Cu₂SiSe₃ (No. 9), +3% biaxial strain in the (100) plane by PBEsol => volume 21.1 Å³ per atom
MnCo₂Pt₉ (No. 123) by HSE06 => net moment 0.97 μB per atom
Ba2NdRuO6 (Fm-3m) by SOGGA11 (remark: doubtful) => net moment 0.01 μB per atom
WSe2 (P-6m2), at 1 GPa by GFN1-xTB (tight binding) => computed band gap 1.33 eV [experimental value: WSe2 (2H) at ambient pressure: band gap = 1.2 eV (bulk)]
Bi₂O₂Se (bismuth oxyselenide) (No. 139), +0.75% uniaxial strain along [100] by PBEsol => volume 18.3 Å³ per atom [experimental value: unstrained Bi2O2Se (I4/mmm): volume = 18.49 Å³/atom (diffraction)]
YTi₃N₄ (No. 194), on the lattice of YHf3N4 by PBEsol => bulk modulus 125 GPa
Ca₃In₃Sn₂VO₁₄ (No. 150) by PBEsol => volume 14.1 Å³ per atom
Pb₂CoWO₆ (lead cobalt tungstate) (No. 225) by PET-OMat-S (machine-learned potential) => bulk modulus 139 GPa
FeCu₂Ga (No. 123), on the lattice of FeNi2Ga by MS-PBEl => net moment 0.43 μB per atom
In₄Ga₂P₅As (No. 156) by HSE06 => computed smallest direct gap 0.925 eV
KHgBr₃ (No. 221) by PET-MAD-S 1.6 (machine-learned potential) => shear modulus (Hill average) 11.37 GPa, Young's modulus (Hill average) 30.04 GPa, elastic constant C11 49.56 GPa, elastic constant C12 17.11 GPa, elastic constant C44 8.94 GPa, Poisson's ratio (Hill average) 0.321
V2B (I4/mcm) by PBEsol => density of states within about 0.2 eV of the Fermi level 0.615 states/eV per atom
CdI2-type titanium(IV) telluride, -3% biaxial strain in the (11-20) plane, other dimensions held by optB88-vdW => density of states within about 0.2 eV of the Fermi level 0.487 states/eV per atom, mean Fermi velocity 3.945 10⁵ m/s, energy relative to the unstrained cell 13.82 meV/atom, mean in-plane stress, positive in tension -2.788 GPa
CdZr3O (Cmcm) by TM (remark: doubtful: it includes the strain energy of another functional's geometry) => energy of formation -1.20 eV per atom
2H-YCuO₂, +2.4% biaxial strain in the (10-10) plane, other dimensions held by PBEsol => energy relative to the unstrained cell 15.69 meV/atom, mean in-plane stress, positive in tension 7.197 GPa
Na₂NbVS₄ (No. 187) by HSE06 (remark: doubtful: it includes the strain energy of another functional's geometry) => energy of formation -1.26 eV per atom
infinite-layer LaNiO₂, +0.8% uniaxial strain along [001] by PBEsol+SOC => density of states within about 0.2 eV of the Fermi level 0.322 states/eV per atom, largest spin moment on one atom 0.095 μB, largest orbital moment on one atom, in size 0.018 μB
Na₂SnMoN₄ (No. 82) by r2SCAN => mean electron mass 0.52 electron masses
Zr₂CoSi₂ (No. 12) by r2SCAN => density of states within about 0.2 eV of the Fermi level 0.669 states/eV per atom
C₈H₆N₂O₂Te₄ (No. 2), at 2 GPa by r2SCAN => density of states within about 0.4 eV of the Fermi level 0.062 states/eV per atom
LiRhSe₂ (No. 164), at 8 GPa by PBEsol => volume 15.7 Å³ per atom
WMo₂S₃Se₃ (No. 8) by GFN1-xTB (tight binding) (remark: doubtful: it relaxed to a cell whose proportions differ from the given one's by over 8%) => computed smallest direct gap 1.448 eV
In3GaSe3S (Cm) by r2SCAN+D3(BJ) => hole mass (harmonic mean over directions) 0.276 m_e
Sn₂H₇N₃O₂ (No. 2) by HSE06+D3(BJ) => volume 11.9 Å³ per atom